Computed values

PBEsol gives SrCeAlO4 (No. 107) a total magnetic moment per atom of 0.1 Bohr magnetons per atom.

In the lab, unstrained SiC (cubic, F-43m) shows a smallest direct gap of 6.0 eV (300 K). GFN1-xTB (tight binding) gives wurtzite silicon carbide (biaxially strained by +1% in the (0001) plane, cell otherwise fixed) a calculated minimum vertical band gap of 4.237 eV.

LDA gives Sc2LuAlO6 (P-6m2) (at 16 GPa) a mean atomic volume of 11 Å3/atom.

rSCAN gives R8 Sn (R-3) an electronic DOS in a window of about ±0.2 eV centered on the Fermi energy of 0.150 states/eV per atom.

HSE06 gives ordered Sr0.5Ca0.5SnO3 (No. 123) a calculated electronic band gap of 2.9 eV.

r²SCAN+rVV10 predicts that InSbSTe2 (No. 160) has a frequency of the lowest Γ-point optical mode (negative values denote imaginary frequencies) of 32.89 cm⁻¹.

PBE predicts that ilmenite-type calcium stannate has a heat of formation of -2.2 eV atom⁻¹.

vdW-DF-cx predicts that K5Cl4I (R-3m) has a frequency of the lowest Γ-point optical mode (negative values denote imaginary frequencies) of 39.77 cm⁻¹.

HSE03 predicts that SrPbTi2O6 (No. 123) (biaxially strained by +2% in the (001) plane, cell otherwise fixed) has a calculated minimum vertical band gap of 3.112 eV.

PBE gives ordered YTa0.5Nb0.5O4 (No. 3) a heat of formation of -3.2 eV atom⁻¹.

PBEsol predicts that Ti2TaPd3Ge3 (Amm2) has a calculated electronic band gap of 0.0 eV.

PBE predicts that Nb3TiO8 (No. 12) (-1.5% isotropic strain within the (001) plane) has a mean atomic volume of 12 Å3/atom.

PET-OMat-S (machine-learned potential) gives ordered ZnS0.8Te0.2 (No. 119) a bulk modulus B of 62 GPa.

PBE predicts that La2ZrN2S2 (P-6m2) (remark: without LO-TO splitting) has a top zone-centre optical mode of 454 cm⁻¹.

CHGNet 0.3.0 (machine-learned potential) predicts that BaCoSO (No. 63) (ε = +2.25% along [010], all other strain components zero) has a strain energy E_s of 1.290 meV per atom and a stress along the uniaxial loading direction (positive for tension) of 0.923 GPa.

PBE gives a two-dimensional structure of MoSSe (+3.6% uniaxial strain along the shortest lattice vector) (remark: doubtful) an ionization energy of 5.2 eV.

r2SCAN predicts that AgNi (No. 156) has a total magnetic moment per atom of 0.3 Bohr magnetons per atom.

BLYP gives MgZnTe2 (R3m) a mean atomic volume of 34 Å3/atom.

PBEsol gives petedunnite (CaZnSi2O6) (C2/c) (+0.75% shear strain between [100] and [010]) a CBM effective mass of 0.40 m0.

PBEsol gives VGe3 (Pm-3n) (+0.75% uniaxial strain along [111]) a total magnetic moment per atom of 0.4 Bohr magnetons per atom.

Experimentally, NbN (Fm-3m) has a volume of 10.50 Å³/atom (diffraction). PET-MAD-S 1.6 (machine-learned potential) predicts that NbN (P63mc) has a mean atomic volume of 13 Å3/atom.

MACE-MPA-0 (machine-learned potential) predicts that Ti3CuAl2 (No. 10) (+2% isotropic strain within the (001) plane) has a mean atomic volume of 16 Å3/atom.

PBEsol predicts that ZrNbCrN3 (No. 44) (-1.5% isotropic strain within the (001) plane) has a total magnetic moment per atom of 0.3 Bohr magnetons per atom.

LDA gives GeBi2Se2Te2 (No. 160) a mean atomic volume of 28 Å3/atom.

PBEsol gives ordered Ge0.4Si0.6 (No. 44) a calculated electronic band gap of 0.3 eV.

PBEsol gives SrLaGaO4 (strontium lanthanum gallate) (No. 107) a hole effective mass m_h* harmonically averaged over directions of 2.261 m0.

PBE predicts that delta-tungsten carbide (biaxially strained by -3% in the (0001) plane, cell otherwise fixed) has a frequency of the lowest Γ-point optical mode (negative values denote imaginary frequencies) of 620.0 cm⁻¹.

HSEsol gives ordered ZnS0.6Se0.4 (No. 160) a calculated minimum vertical band gap of 2.501 eV.

PET-OMAD-S+D3(BJ) (machine-learned potential) gives SiWO5 (No. 107) (remark: without LO-TO splitting) a top zone-centre optical mode of 1094 cm⁻¹.

MACE-MPA-0 (machine-learned potential) predicts that ordered In0.5Ga0.5P0.75Sb0.25 (No. 38) (+2% isotropic strain within the (010) plane) has a strain energy E_s of 7.131 meV per atom and an average in-plane stress (tensile positive) of 2.196 GPa.

SevenNet-l3i5 (machine-learned potential) predicts that Mg2InGaO5 (No. 194) has a heat of formation of -2.2 eV atom⁻¹.

SevenNet-0 (machine-learned potential) gives ordered Sn0.5Ge0.5Sb2S4 (No. 8) (remark: without LO-TO splitting) a top zone-centre optical mode of 277 cm⁻¹.